First-principles data

Compound & Space group & Case & Theory & Calculated VBM–CBM gap [eV] & experiment \\
\hline
Mn2NiPdAl4 intermetallic & #47 & (001)-plane biaxial strain: +1.5% & PBEsol+DMFT & 0.0 & - \\
MnRu2Ga intermetallic & #166 & (10-10)-plane biaxial strain: -1.5% & PBEsol+DMFT & 0.0 & - \\
Nb4Co3Ni3Cu2 & Pm & -1.6% biaxial strain in the (001) plane & HSE06 & 0.0 & - \\
MgBeZn2S4 (magnesium beryllium zinc sulfide) & #121 & - & HSE06 & 4.1 & - \\
AlGa2N2P & P3m1 & - & HSE06 & 0.0 & - \\
Ag3Sc3Te2Se4 & #12 & under +3.38% shear between [001] and [010] & BLYP & 0.5 & - \\
CdZnTe2 & Pmm2 & - & DD-RSH-CAM & 1.8 & - \\
AgAuSn intermetallic & #216 & - & HSE06 & 0.0 & - \\
AlGa2P2As & #139 & lattice parameters set to In2AlP2As values & LDA & 0.0 & - \\
CdLaPS & #166 & lattice parameters set to LaZnPS values & HSE06 & 1.8 & - \\
beta-GaSe & P63/mmc & - & TASK & 2.2 & band gap 2.0 eV \\
C6H14N2 & #14 & ε_biax = +2.25% in the (001) plane, all other strains zero & HSE06+D3 & 5.7 & - \\
Cs2InBiI6 (cesium indium bismuth iodide) & #225 & - & GLLB-SC & 1.1 & - \\
RaHg2P2 & P-3m1 & - & HSE06 & 0.0 & - \\
NbAlCo intermetallic & #194 & - & r²SCAN & 0.0 & - \\
LiHoO2 & R-3m & - & HSE06 & 5.6 & - \\